When GaVO4 (I41/a) is calculated with r²SCAN (remark: doubtful: two programs disagree under PBEsol), the D_calc is 4.235 g/cm^3 and the unit-cell parameter c is 15.08 Å.
When monoclinic Ti4Bi2O11 (#12) ((001)-plane biaxial strain: +1%) is calculated with HSE06, the average volume per atom is 12 A^3/atom. When unstrained Ti4Bi2O11 (C2/m) is measured, the volume is 12.24 Å³/atom (diffraction).